Computed values

| Compound | Space group | System | Functional | Calculated Eg [eV] | measured |
|---|---|---|---|---|---|
| thortveitite-type In2Ge2O7 | C2/m | +3% shear strain between [001] and [010] | HSE | 3.88 | unstrained In2Ge2O7 (C2/m): band gap 4.43 eV |
| HfC | #225 | fixed TiC cell | GGA-PBEsol | 0.00 | - |
| HfPd2Cu | P4/mmm | - | HSE | 0.00 | - |
| low cristobalite (SiO2) | - | - | HSE06@PBE | 7.41 | SiO2 (amorphous): band gap 8.9 eV (approximate) |
| SrAuAs | P63/mmc | - | DFT-LDA | 0.00 | - |
| Hf3TiO8 | Pmmm | - | r2SCAN+rVV10 | 2.03 | - |
| YZnPSe | R-3m | - | PBE0 | 2.20 | - |
| Ru3CoAgAl4 | Fmm2 | +3.6% biaxial strain in the (001) plane | PBEsol+DMFT | 0.00 | - |
| K4PtP2 | R-3m | - | HSE | 0.00 | - |
| C14H10N4O4 | #2 | [100] axis strained uniaxially by -0.8% | HSE06+D3(BJ) | 4.25 | - |
| CrMnPt6 | #123 | - | r2SCAN-L | 0.00 | - |
| SrScAgSSe2 | #63 | - | GW (G0W0@HSE06) | 2.42 | - |
| BaTiS3 | #221 | - | PBEsol+DMFT | 0.00 | BaTiS3 (quasi-1D hexagonal, P63cm): band gap 0.28 eV (optical absorption) |
| In2Al2NAs3 | #38 | - | r2SCAN-L | 0.00 | - |
| NpCuSbO | #129 | strained +3.6% in shear between [110] and [001] | WC | 0.00 | - |
| C8H4N2S2 | #14 | - | r2SCAN+D4 | 3.10 | - |
| Cd8Al | #139 | - | HSE | 0.00 | - |
| GeS2 | #122 | uniaxial strain ∥ [001]: +3%, transverse dimensions constant | HSE | 3.81 | unstrained GeS2 (phase not stated): band gap 3.4 eV |
| Bi2Sb2Te3 | #166 | - | rVV10 | 0.00 | - |
| Ni6IrPt | #123 | fixed Rh6IrPt cell | TM | 0.00 | - |
| ZnCdMnNbO6 | #1 | ↑↓↑↓ spin stacking of (001) planes | HISS | 4.10 | - |
| Rb2CsNbO4 | Aem2 | - | HSE | 4.70 | - |
| BaYLiSe3 | #11 | - | HSE | 2.27 | - |
| BiP | #12 | external pressure of 0.5 GPa | HSE | 0.00 | - |